r2SCAN+SOC gives Ag2 Pt1 Y1 in I4/mmm, #139 a cell volume per atom of 18.8 Å^3/atom.

Measurements on Ba1 O3 Ti1 (R3m) find a volume of 12.85 Å³/atom (diffraction). HSE06 hybrid DFT gives Ba1 O3 Ti1 in C2/m, #12 a cell volume per atom of 16.5 Å^3/atom.

DFT (PBEsol) predicts that Cd1 Mg2 S2 Se1 in Cmc2_1, #36 has a cell volume per atom of 24.3 Å^3/atom.

r2SCAN meta-GGA predicts that ordered Hg0.4Zn0.6S in Imm2, #44 has a cell volume per atom of 21.9 Å^3/atom.

PET-OMAD-S (machine-learned potential) predicts that Cd1 Hg2 S1 Se2 in Cmc2_1, #36 has a cell volume per atom of 27.4 Å^3/atom.

BEEF-vdW gives As1 Br1 Se1 in P2_1/m, #11 a cell volume per atom of 30.0 Å^3/atom.

DFT (PBEsol) predicts that As4 Sc5 Se1 in I4/m, #87 has a cell volume per atom of 19.8 Å^3/atom.

r2SCAN meta-GGA gives HgMoNiIr in I4/mmm a cell volume per atom of 15.1 Å^3/atom.

r2SCAN meta-GGA gives Co4 P2 Zr1 in P4_2/mnm, #136 (remark: doubtful) a cell volume per atom of 12.0 Å^3/atom.

DFT (PBEsol) predicts that RhPtAl2 in P4/mmm has a cell volume per atom of 13.7 Å^3/atom.

DFT (PBEsol) gives Ag1 Ca2 in P-62m, #189 a cell volume per atom of 29.3 Å^3/atom.

DFT (PBEsol) predicts that RbAgO2 in C2/c has a cell volume per atom of 21.6 Å^3/atom.

DFT (PBEsol) predicts that MgHf4N5 in I4/m has a cell volume per atom of 11.1 Å^3/atom.

Experiment gives InNbO4 (P2/c) a volume of 11.96 Å³/atom (diffraction). r2SCAN meta-GGA gives wolframite-type InNbO4 a cell volume per atom of 12.1 Å^3/atom.

DFT (PBEsol) predicts that Sc3HfPd4 in R-3m has a cell volume per atom of 17.6 Å^3/atom.

CHGNet 0.3.0+D3(BJ) (machine-learned potential) gives O8 Si1 Sr1 V2 in P-3, #147 a cell volume per atom of 12.8 Å^3/atom.

SevenNet-0 (machine-learned potential) predicts that Ag2SnS2Te in Cmc21 has a cell volume per atom of 28.1 Å^3/atom.

MACE-MPA-0 (machine-learned potential) predicts that Ag1 Au1 Ni7 Pd1 Sr2 in P-6m2, #187 has a cell volume per atom of 16.6 Å^3/atom.

r2SCAN meta-GGA predicts that Co1 P1 Se1 in P2_1/c, #14 has a cell volume per atom of 14.9 Å^3/atom.

PET-MAD-S 1.6 (machine-learned potential) predicts that Li2 Ra1 S4 Si1 in I-42m, #121 has a cell volume per atom of 23.4 Å^3/atom.

In experiments on La2O3 (Ia-3), the volume is 18.62 Å³/atom (diffraction). r2SCAN+D4 gives hexagonal La2O3 a cell volume per atom of 16.3 Å^3/atom.

SevenNet-l3i5 (machine-learned potential) predicts that ordered Zr0.5Ti0.5AsTe in Imm2, #44 has a cell volume per atom of 22.0 Å^3/atom.

DFT (PBEsol) predicts that F3 Li2 Rb1 in Immm, #71 has a cell volume per atom of 12.2 Å^3/atom.

DFT (PBEsol) gives Cd1 Hg1 Se3 Zn1 in Cm, #8 a cell volume per atom of 26.2 Å^3/atom.